Relaxed structures from a DFT study of Nb on Ga's site in Ga2O3 (C2/m); octahedral Ga site

They can include metastable forms, forms that only their symmetry keeps from distorting, and reference structures, such as a clean host or a free molecule. Many lattices were held, and may come from another functional.

A supercell with the defect (35 Ga, 1 Nb and 54 O atoms, charge +1, net moment 1 μB), relaxed in r2SCAN:
90
Lattice="0 9.1397 0 7.5287 4.5699 -5.651 -10.8849 0 -5.6579" pbc="T T T"
O -3.663 6.103 -9.933
O -3.658 9.14 -9.923
O -3.663 12.176 -9.934
Ga -2.716 4.57 -9.623
Ga -2.657 7.62 -9.645
Ga -2.658 10.66 -9.646
O -5.92 4.571 -9.104
O 0.24 6.166 -9.063
O -5.937 7.617 -9.104
O 0.223 9.141 -9.093
O -5.936 10.665 -9.103
O 0.24 12.116 -9.062
O -2.155 4.57 -7.872
O -2.185 7.615 -7.868
O -2.185 10.664 -7.868
Ga -5.445 4.571 -7.333
Ga 0.696 6.113 -7.261
Ga -5.435 7.605 -7.344
Ga 0.694 9.141 -7.314
Ga -5.434 10.677 -7.344
Ga 0.698 12.168 -7.26
O 1.685 4.571 -7.077
O -4.442 3.055 -7.036
O -4.442 6.088 -7.037
O 1.698 7.627 -7.017
O -4.47 9.141 -7.006
O 1.699 10.655 -7.017
Ga -8.701 1.557 -6.736
Ga -2.533 3.049 -6.706
Ga -8.696 4.57 -6.712
Ga 3.598 4.57 -6.687
Ga -2.533 6.091 -6.705
Ga -8.7 7.581 -6.737
Ga 3.603 7.623 -6.687
Ga -2.535 9.14 -6.714
Ga 3.604 10.656 -6.688
O -6.779 1.597 -6.018
O -0.652 3.044 -5.993
O -6.784 4.57 -6.019
O 5.488 4.57 -6.003
O -0.651 6.095 -5.992
O -6.779 7.543 -6.017
O 5.485 7.616 -6
O -0.644 9.14 -6.011
O 5.485 10.664 -6
O -8.849 3.044 -5.306
O -2.706 4.57 -5.304
O -8.849 6.097 -5.307
O 3.42 6.087 -5.301
O -2.695 7.619 -5.312
O -8.858 9.14 -5.27
O 3.431 9.14 -5.286
O -2.695 10.66 -5.312
O 3.42 12.193 -5.3
Ga -6.938 3.1 -4.629
Ga -0.831 4.57 -4.588
Ga -6.938 6.041 -4.628
Ga 5.31 6.095 -4.608
Ga -0.806 7.622 -4.603
Nb -6.922 9.14 -4.577
Ga 5.32 9.14 -4.604
Ga -0.806 10.657 -4.603
Ga 5.309 12.186 -4.608
O -5.025 3.041 -4.27
O 1.085 4.569 -4.295
O -5.024 6.098 -4.27
O 1.1 7.621 -4.257
O -4.978 9.139 -4.272
O 1.1 10.657 -4.257
Ga -3.965 1.564 -3.97
Ga 2.086 3.051 -3.992
Ga -4.03 4.57 -3.98
Ga 2.086 6.087 -3.993
Ga -3.964 7.576 -3.97
Ga 2.106 9.139 -3.968
O -1.192 3.039 -3.443
O -1.193 6.102 -3.442
O -1.19 9.14 -3.446
O -3.566 1.522 -2.194
O 2.561 3.061 -2.218
O -3.563 4.569 -2.203
O 2.561 6.077 -2.218
O -3.566 7.617 -2.194
O 2.568 9.139 -2.174
Ga -0.717 3.047 -1.666
Ga -0.717 6.094 -1.666
Ga -0.714 9.14 -1.668
O 0.286 1.524 -1.377
O 0.283 4.57 -1.383
O 0.286 7.617 -1.377

A supercell with the defect (63 Ga, 1 Nb and 96 O atoms, charge +1, net moment 1 μB), relaxed in r2SCAN:
160
Lattice="0 -12.1863 0 10.8849 0 5.6579 -2.7817 -6.0931 11.3065" pbc="T T T"
O -0.302 -10.652 1.369
O -0.293 -7.615 1.379
O -0.294 -4.572 1.378
O -0.302 -1.535 1.368
Ga 0.638 -12.187 1.687
Ga 0.702 -9.134 1.667
Ga 0.703 -6.093 1.669
Ga 0.702 -3.052 1.667
O 3.605 -10.586 2.244
O 3.576 -7.597 2.214
O 3.576 -4.588 2.214
O 3.605 -1.6 2.244
O 1.196 -12.186 3.438
O 1.182 -9.145 3.442
O 1.177 -6.093 3.446
O 1.182 -3.04 3.442
Ga 4.051 -10.64 4.049
Ga 4.047 -7.608 3.992
Ga 4.047 -4.578 3.991
Ga 4.052 -1.545 4.049
O 5.037 -12.186 4.233
O 5.052 -9.125 4.287
O 5.05 -6.093 4.284
O 5.052 -3.061 4.287
Ga 0.813 -13.709 4.607
Ga 6.953 -12.186 4.627
Ga 0.813 -10.663 4.607
Ga 6.96 -9.128 4.622
Ga 0.82 -7.617 4.602
Ga 6.961 -6.093 4.614
Ga 0.82 -4.568 4.602
Ga 6.96 -3.057 4.622
O 2.7 -13.708 5.315
O 8.844 -12.186 5.302
O 2.7 -10.664 5.315
O 8.843 -9.141 5.304
O 2.709 -7.618 5.298
O 8.846 -6.093 5.307
O 2.709 -4.567 5.298
O 8.843 -3.045 5.304
O 0.645 -12.186 6.007
O 6.776 -10.666 6.012
O 0.65 -9.142 6.005
O 6.788 -7.615 6.016
O 0.654 -6.093 6.012
O 6.788 -4.571 6.016
O 0.65 -3.044 6.005
O 6.776 -1.52 6.012
Ga 2.528 -12.187 6.719
Ga 8.667 -10.659 6.705
Ga 2.533 -9.139 6.707
Ga 8.68 -7.613 6.711
Ga 2.541 -6.093 6.691
Ga 8.68 -4.574 6.711
Ga 2.534 -3.048 6.707
Ga 8.667 -1.528 6.705
O -1.69 -13.71 7.024
O 4.448 -12.186 7.018
O -1.69 -10.663 7.024
O 4.446 -9.141 7.036
O -1.672 -7.61 7.05
O 4.446 -6.093 7.043
O -1.672 -4.576 7.05
O 4.446 -3.046 7.036
Ga -0.688 -15.227 7.308
Ga 5.444 -13.709 7.33
Ga -0.696 -12.187 7.314
Ga 5.443 -10.664 7.329
Ga -0.688 -9.146 7.308
Ga 5.448 -7.617 7.319
Ga -0.665 -6.093 7.336
Ga 5.448 -4.57 7.319
O 2.177 -13.712 7.87
O 8.328 -12.187 7.861
O 2.177 -10.661 7.87
O 8.317 -9.138 7.865
O 2.171 -7.614 7.86
O 8.323 -6.093 7.871
O 2.171 -4.573 7.86
O 8.316 -3.049 7.865
O -0.218 -15.215 9.088
O 5.928 -13.706 9.1
O -0.223 -12.186 9.091
O 5.927 -10.666 9.1
O -0.217 -9.158 9.087
O 5.909 -7.615 9.099
O -0.21 -6.093 9.135
O 5.909 -4.571 9.099
Ga 2.663 -13.706 9.64
Ga 8.784 -12.186 9.643
Ga 2.663 -10.667 9.64
Ga 8.798 -9.141 9.639
Ga 2.67 -7.63 9.621
Ga 8.806 -6.093 9.643
Ga 2.67 -4.556 9.621
Ga 8.798 -3.045 9.639
O 3.659 -15.227 9.935
O 9.793 -13.705 9.922
O 3.66 -12.186 9.928
O 9.793 -10.667 9.922
O 3.659 -9.146 9.935
O 9.796 -7.62 9.937
O 9.795 -4.566 9.937
O 3.631 -6.093 9.963
Ga -0.594 -16.716 10.229
Ga -0.594 -7.657 10.228
Ga 5.576 -15.228 10.255
Ga -0.587 -13.697 10.252
Ga 5.571 -12.186 10.264
Ga -0.587 -10.675 10.251
Ga 5.576 -9.144 10.255
Ga 5.57 -6.093 10.252
O 1.326 -16.68 10.948
O 1.319 -13.692 10.948
O 1.319 -10.68 10.948
O 1.326 -7.692 10.949
O 7.464 -15.236 10.952
O 7.455 -12.186 10.955
O 7.464 -9.136 10.952
O 7.465 -6.093 10.951
O -0.742 -15.235 11.659
O 5.401 -13.712 11.663
O -0.745 -12.186 11.658
O 5.401 -10.661 11.663
O -0.742 -9.137 11.658
O 5.412 -7.614 11.654
O -0.752 -6.093 11.697
O 5.412 -4.572 11.654
Ga 1.166 -15.16 12.335
Ga 1.167 -9.212 12.335
Ga 7.31 -7.613 12.347
Ga 7.31 -4.574 12.347
Ga 7.286 -13.711 12.358
Ga 1.153 -12.186 12.351
Ga 7.286 -10.663 12.358
Nb 1.182 -6.093 12.388
O 3.08 -15.233 12.696
O 3.068 -12.186 12.685
O 3.08 -9.139 12.696
O 3.128 -6.093 12.694
Ga 4.14 -16.711 12.993
Ga 4.074 -13.7 12.982
Ga 4.074 -10.672 12.982
Ga 4.139 -7.66 12.994
O 6.921 -15.243 13.512
O 6.925 -12.187 13.516
O 6.921 -9.131 13.512
O 6.923 -6.094 13.511
O 4.532 -16.757 14.771
O 4.54 -13.708 14.759
O 4.54 -10.664 14.759
O 4.532 -7.615 14.771
Ga 7.389 -15.232 15.292
Ga 7.391 -12.186 15.294
Ga 7.389 -9.141 15.292
Ga 7.39 -6.093 15.29
O 8.391 -16.757 15.585
O 8.39 -13.711 15.581
O 8.39 -10.662 15.581
O 8.392 -7.617 15.585

A supercell with the defect (35 Ga, 1 Nb and 54 O atoms, charge +1, net moment 1 μB), relaxed in HSE06:
90
Lattice="0 9.1259 0 7.529 4.563 -5.6313 -10.8985 0 -5.6559" pbc="T T T"
O -3.669 6.093 -9.921
O -3.663 9.126 -9.912
O -3.669 12.159 -9.921
Ga -2.732 4.563 -9.606
Ga -2.672 7.608 -9.631
Ga -2.672 10.644 -9.632
O -5.907 4.563 -9.086
O -5.925 7.605 -9.087
O 0.237 9.126 -9.069
O -5.924 10.648 -9.087
O 0.252 6.147 -9.043
O 0.252 12.106 -9.042
O -2.184 4.564 -7.859
O -2.211 7.604 -7.857
O -2.212 10.648 -7.857
Ga -5.445 4.564 -7.317
Ga -5.432 7.593 -7.332
Ga 0.7 9.126 -7.293
Ga -5.432 10.66 -7.332
Ga 0.701 6.102 -7.245
Ga 0.702 12.151 -7.244
O 1.68 4.564 -7.05
O -4.451 3.05 -7.021
O -4.451 6.078 -7.021
O 1.693 7.613 -6.997
O -4.478 9.126 -6.994
O 1.693 10.639 -6.997
Ga -8.714 1.559 -6.739
Ga -2.539 3.043 -6.695
Ga -8.707 4.563 -6.709
Ga 3.599 4.563 -6.675
Ga -2.539 6.083 -6.695
Ga -8.714 7.567 -6.738
Ga 3.602 7.611 -6.675
Ga -2.539 9.126 -6.704
Ga 3.602 10.641 -6.675
O -6.787 1.588 -6.021
O -0.656 3.038 -5.992
O -6.793 4.563 -6.019
O 5.488 4.563 -5.996
O -0.656 6.088 -5.991
O -6.787 7.539 -6.02
O 5.485 7.604 -5.993
O -0.648 9.126 -6.007
O 5.485 10.648 -5.993
O -8.854 3.038 -5.296
O -2.707 4.563 -5.285
O -8.854 6.088 -5.297
O 3.425 6.078 -5.278
O -2.698 7.608 -5.292
O -8.862 9.126 -5.255
O 3.435 9.126 -5.264
O -2.698 10.643 -5.291
O 3.425 12.174 -5.278
Ga -6.944 3.093 -4.621
Ga -0.831 4.563 -4.577
Ga -6.944 6.033 -4.621
Ga 5.315 6.085 -4.592
Ga -0.806 7.61 -4.591
Nb -6.935 9.126 -4.589
Ga 5.325 9.126 -4.588
Ga -0.806 10.642 -4.591
Ga 5.315 12.168 -4.592
O -5.029 3.038 -4.272
O 1.088 4.562 -4.288
O -5.029 6.088 -4.272
O 1.103 7.609 -4.252
O -4.994 9.126 -4.273
O 1.103 10.642 -4.252
Ga -3.984 1.558 -3.972
Ga 2.08 3.047 -3.989
Ga -4.042 4.563 -3.981
Ga 2.08 6.078 -3.989
Ga -3.984 7.567 -3.972
Ga 2.099 9.126 -3.965
O -1.171 3.035 -3.433
O -1.171 6.091 -3.433
O -1.166 9.126 -3.436
O -3.588 1.519 -2.201
O 2.546 3.057 -2.217
O -3.586 4.563 -2.208
O 2.546 6.068 -2.217
O -3.588 7.606 -2.201
O 2.549 9.126 -2.172
Ga -0.708 3.043 -1.66
Ga -0.708 6.084 -1.66
Ga -0.703 9.126 -1.662
O 0.287 1.522 -1.37
O 0.284 4.563 -1.375
O 0.287 7.605 -1.37

A supercell with the defect (35 Ga, 1 Nb and 54 O atoms, charge +1, net moment 1 μB), relaxed in PBEsol:
90
Lattice="0 9.148 0 7.5225 4.574 -5.6366 -10.8866 0 -5.6577" pbc="T T T"
O -3.667 6.108 -9.922
O -3.662 9.148 -9.911
O -3.667 12.187 -9.922
Ga -2.725 4.574 -9.61
Ga -2.665 7.627 -9.634
Ga -2.665 10.669 -9.634
O -5.93 4.575 -9.096
O 0.242 6.16 -9.057
O -5.949 7.625 -9.093
O 0.209 9.149 -9.08
O -5.947 10.674 -9.092
O 0.241 12.138 -9.055
O -2.152 4.574 -7.863
O -2.177 7.62 -7.861
O -2.178 10.675 -7.861
Ga -5.442 4.575 -7.328
Ga 0.697 6.117 -7.252
Ga -5.433 7.614 -7.337
Ga 0.695 9.148 -7.305
Ga -5.433 10.684 -7.337
Ga 0.699 12.181 -7.251
O 1.683 4.575 -7.066
O -4.445 3.056 -7.03
O -4.445 6.094 -7.031
O 1.694 7.632 -7.01
O -4.468 9.149 -7.004
O 1.695 10.665 -7.01
Ga -8.701 1.559 -6.737
Ga -2.535 3.051 -6.702
Ga -8.697 4.574 -6.714
Ga 3.597 4.573 -6.679
Ga -2.535 6.097 -6.702
Ga -8.701 7.588 -6.737
Ga 3.601 7.629 -6.68
Ga -2.533 9.148 -6.713
Ga 3.601 10.666 -6.68
O -6.775 1.59 -6.009
O -0.652 3.046 -5.986
O -6.784 4.574 -6.019
O 5.485 4.574 -5.99
O -0.651 6.1 -5.985
O -6.775 7.559 -6.006
O 5.483 7.622 -5.986
O -0.644 9.148 -6.003
O 5.483 10.674 -5.986
O -8.849 3.044 -5.308
O -2.706 4.574 -5.3
O -8.849 6.105 -5.308
O 3.418 6.094 -5.292
O -2.696 7.627 -5.309
O -8.857 9.148 -5.269
O 3.428 9.149 -5.277
O -2.697 10.669 -5.309
O 3.417 12.203 -5.292
Ga -6.934 3.104 -4.627
Ga -0.831 4.575 -4.578
Ga -6.934 6.045 -4.626
Ga 5.306 6.101 -4.594
Ga -0.806 7.63 -4.594
Nb -6.928 9.148 -4.578
Ga 5.316 9.149 -4.589
Ga -0.807 10.667 -4.594
Ga 5.306 12.197 -4.594
O -5.021 3.045 -4.267
O 1.085 4.573 -4.287
O -5.021 6.101 -4.267
O -4.985 9.147 -4.275
O 1.1 7.627 -4.249
O 1.1 10.667 -4.25
Ga -3.97 1.563 -3.97
Ga 2.082 3.053 -3.986
Ga -4.029 4.573 -3.976
Ga 2.082 6.093 -3.986
Ga -3.969 7.584 -3.97
Ga 2.102 9.147 -3.961
O -1.2 3.042 -3.439
O -1.2 6.108 -3.439
O -1.196 9.149 -3.442
O -3.558 1.521 -2.197
O 2.57 3.062 -2.214
O -3.551 4.573 -2.202
O 2.571 6.084 -2.214
O -3.558 7.625 -2.197
O 2.574 9.147 -2.169
Ga -0.713 3.05 -1.666
Ga -0.713 6.099 -1.666
Ga -0.709 9.149 -1.669
O 0.287 1.526 -1.377
O 0.284 4.575 -1.383
O 0.286 7.624 -1.376
